First-principles data

α-lithium aluminum oxide in R$\bar{3}$m, #166, neutral V$_{\mathrm{Li}}$, 52 atoms/cell / GGA-PBEsol (remark: doubtful: the moment doesn't fit the electron count, so bands are partly filled on this k-mesh) / computed largest spacing between adjacent energy levels near the Fermi level 6.375 eV / computed highest occupied to lowest unoccupied eigenvalue gap 0.000 eV
Mg4ZnCdO6 in Pm, neutral Mg vacancy (site 2 of 4), 24-atom cell / LDA / computed largest spacing between adjacent energy levels near the Fermi level 2.302 eV / computed highest occupied to lowest unoccupied eigenvalue gap 0.000 eV
MoSeTe in Cm / r²SCAN+rVV10 / computed largest spacing between adjacent energy levels near the Fermi level 0.737 eV / computed highest occupied to lowest unoccupied eigenvalue gap 0.737 eV
ordered MoS$_{0.25}$Se$_{1.75}$ in Pm, #6 / HSE03 / computed largest spacing between adjacent energy levels near the Fermi level 1.151 eV / computed highest occupied to lowest unoccupied eigenvalue gap 1.151 eV
antimony sulfide in R$\bar{3}$m, #166, neutral V$_{\mathrm{S}}$ (3-fold site), biaxial ε$_∥$ = -0.5% on (0001), 35 atoms/cell / r²SCAN+D4 / computed largest spacing between adjacent energy levels near the Fermi level 0.459 eV / computed highest occupied to lowest unoccupied eigenvalue gap 0.459 eV; vs lab value: undoped Sb2S3 (antimonite, Pnma): band gap = 1.7 eV
InSbSeTe$_2$ in R3m, #160, As$_{\mathrm{Te}}$ (6-fold site), on 1 of 14 sublattice sites / PBE+D3 / computed largest spacing between adjacent energy levels near the Fermi level 0.340 eV / computed highest occupied to lowest unoccupied eigenvalue gap 0.000 eV
ordered Al$_{1.5}$Ga$_{0.5}$O$_3$ in Cm, #8 / HSE06@PBE / computed largest spacing between adjacent energy levels near the Fermi level 5.802 eV / computed highest occupied to lowest unoccupied eigenvalue gap 5.802 eV; vs lab value: Al1.5Ga0.5O3 (alloy, R-3c): band gap = 7.88 eV (film, XPS energy-loss onset)
ordered MoSe$_{0.25}$S$_{1.75}$ in Cm, #8, neutral V$_{\mathrm{S}}$ (site 4 of 7), 24 atoms/cell / r²SCAN+rVV10 / computed largest spacing between adjacent energy levels near the Fermi level 0.277 eV / computed highest occupied to lowest unoccupied eigenvalue gap 0.277 eV
W3MoS8 in Pmm2, neutral S-on-W antisite (site 2 of 3), 24-atom cell / PBE0 (remark: doubtful) / computed largest spacing between adjacent energy levels near the Fermi level 1.094 eV; vs lab value: Mo0.25W0.75S2 (alloy, P63/mmc): band gap = 2.27 eV (1 layer, 300 K, scanning tunnelling spectroscopy)
carbon, O$_{\mathrm{C}}$ in a sheet, on 1 of 32 sublattice sites / r²SCAN / computed largest spacing between adjacent energy levels near the Fermi level 0.620 eV / computed highest occupied to lowest unoccupied eigenvalue gap 0.556 eV
MgO$_2$Sn in Pm, #6, neutral V$_{\mathrm{Mg}}$ (site 2 of 3), 24 atoms/cell / LDA / computed largest spacing between adjacent energy levels near the Fermi level 1.100 eV / computed highest occupied to lowest unoccupied eigenvalue gap 1.100 eV
MoS$_5$Se$_3$W$_3$ in Pm, #6 / GGA-PBEsol / computed largest spacing between adjacent energy levels near the Fermi level 0.914 eV / computed highest occupied to lowest unoccupied eigenvalue gap 0.914 eV
AlGaO$_3$ in R32, #155 / GGA-PBE / computed largest spacing between adjacent energy levels near the Fermi level 4.054 eV / computed highest occupied to lowest unoccupied eigenvalue gap 4.054 eV; vs lab value: AlGaO3 (alloy, R-3c): band gap = 6.45 eV (film, XPS energy-loss onset)
tetragonal barium tetrafluorostannate, neutral V$_{\mathrm{Sn}}$, 24 atoms/cell / vdW-DF-cx / computed largest spacing between adjacent energy levels near the Fermi level 3.224 eV / computed highest occupied to lowest unoccupied eigenvalue gap 3.224 eV
ordered Mg$_{0.75}$Zn$_{0.25}$O in Pm$\bar{3}$m, #221, Li$_{\mathrm{Zn}}$, on 1 of 8 sublattice sites / HSEsol (remark: doubtful: the moment doesn't fit the electron count, so bands are partly filled on this k-mesh) / computed largest spacing between adjacent energy levels near the Fermi level 4.326 eV / computed highest occupied to lowest unoccupied eigenvalue gap 0.000 eV / net magnetic moment of the simulation cell (spin only) 0.502 Bohr magnetons / max. atomic spin moment m$_s$ 0.048 Bohr magnetons
AlAs$_5$Ga$_5$P in Pm, #6 / GGA-PBEsol / computed largest spacing between adjacent energy levels near the Fermi level 0.620 eV / computed highest occupied to lowest unoccupied eigenvalue gap 0.620 eV
Bi$_2$Sb$_2$Se$_3$Te$_3$ in Cm, #8 / HSE06@PBE / computed largest spacing between adjacent energy levels near the Fermi level 0.269 eV / computed highest occupied to lowest unoccupied eigenvalue gap 0.269 eV
Ga4As3P in P-43m, neutral As-on-Ga antisite, 32-atom cell / HSE06@PBE / computed largest spacing between adjacent energy levels near the Fermi level 0.742 eV / computed highest occupied to lowest unoccupied eigenvalue gap 0.742 eV; vs lab value: Ga4As3P (alloy, F-43m): band gap = 1.72 eV (film, photoluminescence)
Sn2GeSi3N8 in Imm2 / GGA-PBE / computed largest spacing between adjacent energy levels near the Fermi level 1.303 eV / computed highest occupied to lowest unoccupied eigenvalue gap 1.303 eV
ordered MoS₀.₅Se₀.₅Te in P3m1, no. 156, neutral selenium-on-tellurium antisite defect (site 2 of 2), 24-atom cell / HSE / computed largest spacing between adjacent energy levels near the Fermi level 0.911 eV / computed highest occupied to lowest unoccupied eigenvalue gap 0.911 eV
Al4TaNb3O16 in Immm / GGA-PBE / computed largest spacing between adjacent energy levels near the Fermi level 1.435 eV / computed highest occupied to lowest unoccupied eigenvalue gap 1.435 eV
BrCl$_2$Rb$_3$ in P$\bar{6}$m2, #187 / GGA-PBE / computed largest spacing between adjacent energy levels near the Fermi level 4.227 eV / computed highest occupied to lowest unoccupied eigenvalue gap 4.227 eV
T2-MgAl2C2 in P-3m1 / PBE+D3(BJ) / computed largest spacing between adjacent energy levels near the Fermi level 1.724 eV / computed highest occupied to lowest unoccupied eigenvalue gap 1.724 eV
ordered Sn$_{0.2}$Si$_{0.3}$Ge$_{0.5}$ in Cm, #8, Sb$_{\mathrm{Si}}$ (site 1 of 2), on 1 of 9 sublattice sites / r²SCAN / computed largest spacing between adjacent energy levels near the Fermi level 0.441 eV / computed highest occupied to lowest unoccupied eigenvalue gap 0.000 eV